At the evGW@r²SCAN level, triclinic ordered Cs$_{0.25}$Rb$_{0.75}$Se$_3$ in P1 shows a theoretical band gap of 2.89 eV.

At the HSE06 level, the (010) facet of orthorhombic Th$_2$Al$_2$C$_3$ in Pnnm (17.3 Å thick film) shows a theoretical band gap of 0.00 eV.

At the HISS level, the (001) surface of Cu2Al in I41/amd (5.6 Å film) shows a theoretical band gap of 0.00 eV.

At the vdW-DF2 level, the (11-20) facet of hexagonal CeGa$_2$ in P6/mmm (4.2 Å thick film) shows a theoretical band gap of 0.00 eV. When bulk CeGa2 (AlB2 type, P6/mmm) is measured, the band gap is 0 eV (a metal, no gap).

At the BEEF-vdW level, the (11-20) facet of hexagonal Zr$_2$TiNbN$_4$ in P-6m2 (6.1 Å thick film) shows a theoretical band gap of 0.00 eV.

According to HSE06, the (11-20) facet of rhombohedral CoCu$_2$Al in R3m (3.9 Å thick film) has a theoretical band gap of 0.00 eV.

According to r2SCAN, the (010) facet of orthorhombic Au$_2$Al in Cmc2$_1$ (8.8 Å thick film) has a theoretical band gap of 0.00 eV. When bulk Au2Al (phase not stated) is measured, the band gap is 0 eV (metallic, no gap).

According to optB88-vdW, orthorhombic Ca$_2$SnO$_4$ in Pbam has a theoretical band gap of 2.92 eV. As measured, it has a band gap of 5.05 eV.

According to r2SCAN, the (10-11) facet of trigonal Hf$_2$CN$_4$ in P-3m1 (14.2 Å thick film) has a theoretical band gap of 2.98 eV.

At the HSE06 level, hexagonal Sc$_4$InSnC$_2$ in P-6m2 shows a theoretical band gap of 0.00 eV.

According to HSE03, the (10-11) facet of rhombohedral Lu$_2$O$_3$ in R-3c (9.2 Å thick film) has a theoretical band gap of 3.86 eV. In the lab, bulk Lu2O3 (Ia-3) shows a band gap of 5.79 eV (optical spectra).

According to revTPSS, tetragonal WO$_3$ in P4/nmm has a theoretical band gap of 0.60 eV. As measured, WO3 (P21/c) has a band gap of 2.76 eV.